DFT results

## defect chalcopyrite mercury selenogallate
r2SCAN+rVV10, corrected for spin-orbit coupling results
computed minimum vertical gap between the valence and conduction bands: 1.29 eV
measured: smallest direct gap = 1.95 eV (thiogallate, 300 K, optical)

## NaBH4 in P42/nmc
HSEsol results
formation energy from the elements: -0.36 eV per atom
measured: NaBH4 (Fm-3m): formation enthalpy = -191.84 kJ/mol, or -0.33138 eV/atom (single crystal, 298.15 K, solution calorimetry)

## rutile zinc(II) fluoride
PBE+D3 results
lattice constant a: 4.759 angstrom
lattice constant c: 3.170 angstrom
measured: a = 4.7, c = 3.13 Å (rutile)

## Mn4Nb2O9 in P-3c1
PBE0 results
lattice constant a: 5.309 angstrom
lattice constant c: 14.309 angstrom
measured: a = 5.327, c = 14.308 Å (powder, 295 K, X-ray diffraction)

## Ba2V2Te2O11 in P21/m
BEEF-vdW results
formation energy from the elements: -2.23 eV per atom

## BaZnF4 in Cmc21
r2SCAN+D3 results
V/N: 14.6 Å³ per atom
measured: volume = 14.72 Å³/atom (113 K, diffraction)

## calomel (mercury monochloride)
optB88-vdW results
lattice constant a: 4.501 angstrom
lattice constant c: 11.071 angstrom
measured: a = 4.459, c = 11 Å (tetragonal)

## BaEu2ZnO5 in Pnma
DFT-LDA results
site-resolved spin magnetic moment of Eu: 5.97 μB

## tetragonal strontium acetylide
r²SCAN results
V/N: 19.1 Å³ per atom
measured: volume = 19.09 Å³/atom (diffraction)

## beryllium hexaaluminate (BeAl6O10) in P21/c
HSEsol results
V/N: 8.5 Å³ per atom

## Pb4(BO3)2(SO4) in P21/c
r2SCANh results
computed VBM–CBM gap: 4.19 eV
measured: band gap = 4.03 eV (monoclinic)

## CuCrO2 in R-3m
PBE+D3 results
maximum Gamma-point phonon wavenumber with the LO-TO correction: 718 cm⁻¹

## SrSn2Se4 in Fdd2
AM05 results
remark: it relaxed far from the starting structure
formation energy from the elements: -0.82 eV per atom

## CuSe3Br in Pmna
r2SCAN, at 300 K with vibrations results
V/N: 27.0 Å³ per atom
measured: volume = 24.80 Å³/atom (diffraction)

## chromic fluoride (CrF3) in R-3c
vdW-DF-cx results
formation energy from the elements: -2.67 eV per atom
measured: formation enthalpy = -3.039 eV/atom (298 K)

## wittichenite (BiCu3S3)
BLYP results
remark: the highest of several in any direction
longitudinal optical phonon frequency at the Γ point: 304 cm⁻¹

## CaTa4O11 in P6322
HSE06+D3 results
lattice constant a: 6.174 angstrom
lattice constant c: 12.210 angstrom
measured: a = 6.217, c = 12.271 Å (X-ray diffraction)

## orthorhombic La-4310 in Cmce
r²SCAN results
site-resolved spin magnetic moment of Ni: 1.30 μB

## rock-salt cerium monosulfide
PBE+D3 results
site-resolved spin magnetic moment of Ce: 0.00 μB
measured: ordered moment = 0.57 μB (for Ce, at a low temperature)

## rock-salt BaO in Fm-3m
HSE06+D3 results
remark: without LO-TO splitting
maximum zone-center phonon frequency (no LO-TO splitting): 119 cm⁻¹
measured: highest zone-centre phonon = 146 cm⁻¹ (infrared TO mode)

## Ti2AlC MAX phase
revPBE results
lattice constant a: 3.081 angstrom
lattice constant c: 13.820 angstrom
measured: a = 3.04, c = 13.6 Å (powder, XRD)

## Na2In2GeS6 in Cc, lattice parameters and atomic positions from r2SCAN+rVV10
G0W0 from HSE06 results
computed VBM–CBM gap: 4.22 eV
measured: band gap = 3.17 eV (powder, 298 K, UV-vis diffuse reflectance)

## La5Ge3 in P63/mcm
LAK results
formation energy from the elements: -0.71 eV per atom

## Na6Si3OS8 in P21/c, r2SCAN-optimized structure
CAM-B3LYP results
computed VBM–CBM gap: 7.43 eV
measured: Na6Si3OS8 (monoclinic): band gap = 3.57 eV